[rev-vdW-DF2] Nb1 Re2 Te8 W1 [Pmm2, orthorhombic]: cell volume per atom = 25.3 Å³ per atom
[hybrid DFT (HSE06)] Cs2 Mg1 Se4 Sn1 [I-42m, tetragonal]: cell volume per atom = 33.9 Å³ per atom
[SevenNet-l3i5 (machine-learned potential)] Ac1 As2 Li3 [P-3m1, trigonal]: cell volume per atom = 20.6 Å³ per atom
[PET-OMat-S (machine-learned potential)] α-WB [I41/amd]: cell volume per atom = 10.5 Å³ per atom [experiment: volume 10.27 Å³/atom (diffraction)]
[GAM] Ag4WO5 [I4/m], +2% biaxial strain in the (001) plane: cell volume per atom = 16.1 Å³ per atom
[DFT (PBEsol)] Cd2 Mg1 S1 Se2 [Imm2, orthorhombic]: cell volume per atom = 26.2 Å³ per atom
[r2SCAN+D4] Sb2 Se2 Te1 [R3m, rhombohedral]: cell volume per atom = 29.1 Å³ per atom [experiment: volume 28.79 Å³/atom (diffraction)]
[PET-OMAD-S (machine-learned potential)] Ge1 Si13 [Cm, monoclinic]: cell volume per atom = 20.2 Å³ per atom
[SevenNet-l3i5 (machine-learned potential)] Cu1 La2 O6 Pd1 [R-3, rhombohedral]: cell volume per atom = 12.6 Å³ per atom
[r2SCAN+rVV10] Nb2 Si6 Ta1 [I212121, orthorhombic], I212121-ordered, unlike-pair fraction 33%: cell volume per atom = 14.4 Å³ per atom
[DFT (r2SCAN)] Ag1 Lu1 Mo2 O8 [P-3m1, trigonal]: cell volume per atom = 16.4 Å³ per atom
[DFT (r2SCAN)] RbTlCu2H4 [F-43m]: cell volume per atom = 14.1 Å³ per atom
[hybrid DFT (HSE06)] Ba2 F6 Zn1 [I4/mmm, tetragonal]: cell volume per atom = 15.4 Å³ per atom
[DFT (r2SCAN)] Bi2 Ga1 Ti3 Zr3 [P-62m, hexagonal], +1.6% (0001) biaxial strain: cell volume per atom = 21.1 Å³ per atom
[DFT (PBEsol)] Cr1 Fe5 Ni1 [R3m, rhombohedral]: cell volume per atom = 10.4 Å³ per atom
[DFT (PBEsol)] Lu2 O1 Sn1 [P4/nmm, tetragonal]: cell volume per atom = 20.1 Å³ per atom